First-principles data

Crystal & Symmetry & System & Theory & Remark & Result & observed \\
\hline
Pt$_{3}$Ag$_{2}$Cu$_{2}$ & C2/m, monoclinic & - & HSE06 hybrid DFT & - & enthalpy of formation -0.1 eV atom⁻¹ & - \\
BaLuCuAlO5 & P4mm & on the lattice of BaLuCuFeO5 & DFT (PBEsol) & - & calculated E$_{g}$ 0.0 eV & - \\
SrLuF$_{5}$ & Immm, orthorhombic & same cell size and shape as SrScF$_{5}$ & HSE06 hybrid DFT & - & calculated E$_{g}$ 8.3 eV & - \\
Ta$_{2}$WMoCo$_{8}$ & P3m1, trigonal & - & DFT (PBEsol) & - & isotropic aggregate V$_{S}$ 3.127 km/s; Θ$_{D}$ (elastic) 456.0 K & - \\
SrAuGe3 & I4mm & - & PET-OMAD-S (machine-learned potential) & - & second-order elastic constant C$_{44}$ 28.89 GPa; Hill-averaged Poisson ratio 0.349; polycrystalline longitudinal sound velocity 3.580 km/s; isotropic aggregate V$_{S}$ 1.725 km/s; Θ$_{D}$ (elastic) 208.5 K & - \\
Sc$_{4}$RuCo & P4/mmm, tetragonal & - & optPBE-vdW & - & calculated E$_{g}$ 0.0 eV & - \\
TaMnGaC & P-6m2, hexagonal & - & PET-OMat-S (machine-learned potential) & without LO-TO splitting & highest phonon wavenumber at q = 0 (without LO–TO splitting) 646 cm^-1 & - \\
In$_{2}$GaSb$_{3}$ & C2/m, monoclinic & atomic ordering with C2/m symmetry & DFT (PBEsol) & - & enthalpy of formation 0.0 eV atom⁻¹ & - \\
Li$_{2}$PtF$_{6}$ & Fm-3m, cubic & - & DD-RSH-CAM & - & calculated minimum direct band gap 8.902 eV & - \\
MgZn$_{4}$SSe$_{4}$ & I-4m2, tetragonal & - & HSE06 hybrid DFT & - & calculated minimum direct band gap 2.834 eV & - \\
AgGaTe$_{2}$ & P-4m2, tetragonal & - & WC & - & reflectivity R(λ = 589 nm) 29.84 %; n(589 nm) 3.204; extinction coefficient κ (λ = 589 nm) 0.770; n(193 nm) 1.155; extinction coefficient κ (λ = 193 nm) 2.081 & AgGaTe2 (chalcopyrite, I-42d): refractive index 3.3 \\
SnHf$_{2}$SSe$_{5}$ & Cm, monoclinic & - & r2SCAN+D3(BJ) & - & enthalpy of formation -1.2 eV atom⁻¹ & - \\
CoGaO3 & P63/mmc & - & MACE-MPA-0 (machine-learned potential) & - & bulk modulus 151 GPa & - \\
K$_{4}$CuAgSbBi & Cm, monoclinic & +1.5% uniaxial deformation along [001], cell otherwise fixed & r2SCAN meta-GGA & - & mean nearest-neighbor separation 3.072 Å; smallest first-neighbour distance of silver 2.694 Å; longest Ag bond length in the first coordination shell 3.369 Å & - \\
Ba$_{4}$SbTe$_{2}$I & I4/mmm, tetragonal & - & r2SCAN meta-GGA & - & Voigt–Reuss–Hill shear modulus 15.99 GPa; Hill Young's modulus E$_{H}$ 40.16 GPa; second-order elastic constant C$_{11}$ 69.42 GPa; second-order elastic constant C$_{12}$ 8.29 GPa; second-order elastic constant C$_{13}$ 8.57 GPa & - \\
Fe$_{6}$GaGe & P4/mmm, tetragonal & - & r2SCAN meta-GGA & - & average volume per atom 12 Å3/atom & - \\
Cu$_{4}$CdAl & C2/m, monoclinic & - & DFT (PBEsol) & - & average volume per atom 13 Å3/atom & - \\
CaF2 & Fm-3m & +1% uniaxial strain along [111] & MACE-MPA-0 (machine-learned potential) & - & average volume per atom 14 Å3/atom & unstrained CaF2 (Fm-3m): volume 13.59 Å³/atom (diffraction) \\
ZnTiN$_{2}$ & P3m1, trigonal & - & rVV10 & - & electron band mass 1.70 m₀ & - \\
Cu$_{2}$CdTiSe$_{2}$Te$_{2}$ & Fmm2, orthorhombic & - & r2SCAN meta-GGA & - & a-axis length 8.419 Å; unit cell dimension b 8.452 Å; c-axis length 11.70 Å; density ρ 5.591 g/cm3; mean nearest-neighbor separation 2.501 Å & - \\
Cd$_{3}$ZnSTeSe$_{2}$ & Amm2, orthorhombic & - & DFT-LDA & - & average volume per atom 26 Å3/atom & - \\
Ru$_{6}$CoAu & Pm-3, cubic & same cell size and shape as Ru$_{6}$CoCu & DFT (PBEsol) & - & calculated E$_{g}$ 0.0 eV & - \\
ScRh2CoB & P4/mmm & - & PET-OMat-S (machine-learned potential) & - & bulk modulus 181 GPa & - \\
MnPt$_{2}$Ni$_{5}$ & Cmmm, orthorhombic & same cell size and shape as MnFe$_{2}$Ni$_{5}$ & DFT (PBEsol) & - & DOS within ~0.2 eV of E$_{F}$ 1.505 states/eV per atom; spin polarization ratio near the Fermi energy -15.03 %; largest single-site spin moment (m$_{max}$) 2.858 Bohr magnetons & - \\